[PET-OMat-S (machine-learned potential)] ZnPd2Ag (Fm-3m, No. 225): volume per atom = 15.5 Å^3/atom
[DFT-PBEsol] HfGa2-type TiAl2, -1.5% biaxial strain in the (001) plane: volume per atom = 15.2 Å^3/atom [expt.: unstrained TiAl2 (Cmmm): volume = 16.09 Å³/atom (diffraction)]